DFT results

1. Au<sub>8</sub>Zn<sub>2</sub>Mg (space group C2/m), constrained to the Au<sub>8</sub>Zn<sub>2</sub>Ga lattice: HSE06 hybrid DFT calculated energy gap 0.00 eV
2. Co<sub>7</sub>Ge (space group Fm-3m): HSE06 hybrid DFT calculated energy gap 0.00 eV
3. Pt<sub>7</sub>Pd (space group Fm-3m), (001) biaxial strain, ε = +2.25%: PET-MAD-S 1.6 (machine-learned potential) average volume per atom 15.4 Å3/atom
4. Ti2NbGe2 (space group P4/mbm): r2SCAN meta-GGA unit cell dimension a 6.827 Å, cell length c 3.465 Å, density 6.867 g/cm³, mean distance to the closest neighbouring atom 2.579 Å
5. Co<sub>2</sub>In<sub>2</sub>Cu (space group R3m), constrained to the Co<sub>2</sub>Ag<sub>2</sub>Cu lattice: DFT (PBEsol) mean distance to the closest neighbouring atom 2.579 Å, mean In-site bond distance (CN = 12) 2.682 Å
6. YSbS (space group P4/nmm): PET-OMAD-S (machine-learned potential) E<sub>f</sub> -1.47 eV atom⁻¹
7. Hf<sub>4</sub>FeZn<sub>3</sub> (space group P4/mmm), NSP calculation: r2SCAN meta-GGA average volume per atom 17.0 Å3/atom
8. RhNiCu3Al5 (space group P4mm), -2% biaxial strain in the (100) plane: DFT (PBEsol) average volume per atom 12.6 Å3/atom
9. ordered Ta<sub>0.5</sub>Nb<sub>0.5</sub>Co<sub>2</sub> (space group P-6m2): MACE-MPA-0 (machine-learned potential) E<sub>f</sub> -0.20 eV atom⁻¹
10. HfZrTiRuN4 (space group P2/m): DFT-LDA D(E) averaged from about 0.2 eV below to about 0.2 eV above E<sub>F</sub> 0.687 states/eV per atom
11. CS<sub>2</sub> (space group P4<sub>2</sub>/mnm): HSE12 (remark: doubtful) hole conductivity effective mass (directional harmonic mean) 1.095 m₀
12. NbCu<sub>2</sub> (space group I4/mmm): HSE06 hybrid DFT E<sub>f</sub> 0.12 eV atom⁻¹
13. Ti3Co2Au3 (space group P-62m), at 2 GPa: r2SCAN meta-GGA calculated energy gap 0.00 eV
14. Cu2SnSe2Te (space group Imm2): r2SCAN meta-GGA unit cell dimension a 4.164 Å, length of lattice vector b 12.31 Å, cell length c 5.842 Å, density 5.892 g/cm³, mean distance to the closest neighbouring atom 2.470 Å
15. Co<sub>3</sub>Ni<sub>4</sub> (space group R3): DFT (PBEsol) E<sub>f</sub> 0.00 eV atom⁻¹
16. ordered Hf<sub>0.6</sub>Zr<sub>0.4</sub>S<sub>0.2</sub>Se<sub>1.8</sub> (space group P3m1): PET-OMat-S+D3(BJ) (machine-learned potential) elastic stiffness coefficient c<sub>44</sub> 17.15 GPa, ν<sub>VRH</sub> 0.215
17. Sr3ZnO4 (space group Pm-3m): HSE06 hybrid DFT m<sub>e</sub>* 0.20 m₀
18. Nb<sub>3</sub>Ru<sub>5</sub>Ni<sub>4</sub> (space group Pmmm), (100) biaxial strain, ε = -3%: HISS D(E) averaged from about 0.4 eV below to about 0.4 eV above E<sub>F</sub> 0.437 states/eV per atom, E(ε) − E(0) 36.22 meV atom⁻¹, mean in-plane stress (negative in compression) -15.44 GPa
19. SrMg<sub>2</sub>Hg<sub>6</sub> (space group Immm), (001) biaxial strain, ε = +2.4%: PET-OMAD-S (machine-learned potential) (remark: doubtful: it relaxed to a cell whose proportions differ from the given one's by over 8%) average volume per atom 24.2 Å3/atom
20. GeO<sub>2</sub> (space group I4<sub>1</sub>/amd): r2SCAN meta-GGA calculated energy gap 3.29 eV [expt.: GeO2 (rutile, P42/mnm): band gap = 4.6 eV (single crystal, spectroscopic ellipsometry)]
21. CrIr<sub>4</sub> (space group I4/m): DFT (PBEsol) average volume per atom 13.5 Å3/atom
22. FeN<sub>3</sub>O<sub>3</sub>Br (space group P6<sub>3</sub>mc), at 2 GPa: HSE06+D3 calculated E<sub>g</sub> (direct) 2.393 eV
23. RuCo3Si8 (space group Cmmm), at 8 GPa: DFT (PBEsol) D(E) averaged from about 0.4 eV below to about 0.4 eV above E<sub>F</sub> 0.387 states/eV per atom
24. CrRh3 (space group Pm-3m), +2.4% uniaxial strain along [111]: DFT-LDA magnetic moment per atom 0.30 μB/atom
25. TaFe<sub>3</sub> (space group Pm-3m): DFT (PBEsol) density 12.13 g/cm³, mean distance to the closest neighbouring atom 2.564 Å, unit cell dimension a 3.627 Å, mean Ta-site bond distance (CN = 12) 2.564 Å
26. Ga<sub>2</sub>AlTe<sub>4</sub> (space group Aem2): WC (remark: doubtful: it includes the strain energy of another functional's geometry) total-energy difference E − E(ordered I-42m) 20.54 meV atom⁻¹
27. C<sub>4</sub>H<sub>4</sub>GaI<sub>3</sub>N<sub>2</sub> (space group P-1), (001) biaxial strain, ε = +1.6%: r²SCAN+D3(BJ) (remark: doubtful) hole conductivity effective mass (directional harmonic mean) 2.143 m₀
28. PbGeTeO6 (space group P312): DFT (PBEsol) ε<sub>s</sub> 17.0 [expt.: static permittivity = 21 (trigonal layered, ordered Ge/Te octahedra, ceramic, along c, 300 K, dielectric measurement)]
29. C<sub>4</sub>H<sub>4</sub>TlI<sub>3</sub>N<sub>2</sub> (space group P-1): r²SCAN+rVV10 average volume per atom 20.3 Å3/atom
30. MgHg<sub>2</sub>STe<sub>2</sub> (space group Cm), at 1.5 GPa: RS-DDH calculated E<sub>g</sub> (direct) 0.854 eV
31. ordered In<sub>0.75</sub>Al<sub>0.25</sub>P<sub>0.75</sub>As<sub>0.25</sub> (space group Pm), constrained to the In<sub>3</sub>AlP<sub>3</sub>Sb lattice: HSE06 hybrid DFT calculated E<sub>g</sub> (direct) 1.033 eV
32. W3Mo4 (space group Fmm2), +1.6% uniaxial strain along [001], other dimensions held: r2SCAN meta-GGA mean distance to the closest neighbouring atom 2.740 Å, shortest W–neighbor distance in the first coordination shell 2.740 Å, first-shell W bond distance (max.) 2.771 Å